crystal  space group  functional  remark  formation energy [eV/atom]  lab value
Ti3VC2Si2  P3m1  r²SCAN+rVV10  -  -0.83  -
KIn4I5  I4/m  r²SCAN+rVV10  -  -0.91  -
Al3Pt2  P-3m1  HSE06  -  -1.16  formation enthalpy -475 kJ/mol (quoted from the de Boer and Pretorius compilations)
V2TaN3  P4/mmm  HSE06  -  -0.55  -
CuAuCdSiTe4  I-4  optB88-vdW  -  -0.02  -
Mo3CP2  R32  PET-OMAD-S (machine-learned potential)  -  -0.41  -
ordered Sn0.5Si2Ge1.5C  Imm2  HSE06  -  0.32  -
SnBeLi2Se4  I-4  GGA-PBEsol  -  -0.81  -
ordered Mg0.2Zn0.8S  I-4m2  r²SCAN  -  -1.12  -
SnSc2  P6_3/mmc  GGA-PBEsol  -  -0.63  -
beta-AuTi3  -  r²SCAN  -  -0.40  -
tungsten diboride  R-3m  HSE06  -  -0.35  -
CSbO3  R-3m  r²SCAN+D3(BJ)  -  -1.21  -
orthorhombic molybdenum nickel boride  -  optPBE-vdW  doubtful: it includes the strain energy of another functional's geometry  -0.44  -
CaH4S2Br2  C2/m  MACE-MPA-0+D3(BJ) (machine-learned potential)  -  -0.94  -
PbMgSnHgTe4  P2/m  r²SCAN+SOC  -  -0.38  -
Cu2LaBaGe2  P4mm  LDA  doubtful: it includes the strain energy of another functional's geometry  -0.46  -
Ag2MgSiSe4  I-42m  SCAN  -  -0.57  -
Cd2BeO3  Imm2  SCAN+rVV10  -  -1.70  -
AlRuNb  Cmcm  vdW-DF2  doubtful: it includes the strain energy of another functional's geometry  -0.36  -
Ge2SnS2Se  P3m1  HSE06  doubtful: it relaxed to a cell whose proportions differ from the given one's by over 8%  -0.20  -
PdLuBa2O6  Fm-3m  HSE06  doubtful: it includes the strain energy of another functional's geometry  -2.09  -
ordered Hg0.5Zn0.5Se  Pmc2_1  SCAN  doubtful: it includes the strain energy of another functional's geometry  -0.48  -
Na2HgSnCl6  R3  r²SCAN+SOC  -  -1.38  -
Pt2BaBAs  I4mm  r²SCAN  -  -0.59  -
Al2MnS2Se2  P1  LDA  -  -0.88  -
TiAg2CdS4  I-4  AM05  doubtful: it includes the strain energy of another functional's geometry  -0.57  -
In2AlCo5  I4/mmm  WC  doubtful: it includes the strain energy of another functional's geometry  0.05  -
ordered CuInS0.5Te0.5Se  C2  PET-MAD-S 1.6 (machine-learned potential)  -  -0.52  -
Rb4BeAs2  R-3m  r²SCAN  -  -0.54  -
NiRh3Al6  Amm2  MACE-MPA-0 (machine-learned potential)  -  -0.79  -
Cs2SI4  I4/mmm  PET-MAD-S 1.6 (machine-learned potential)  -  -1.08  -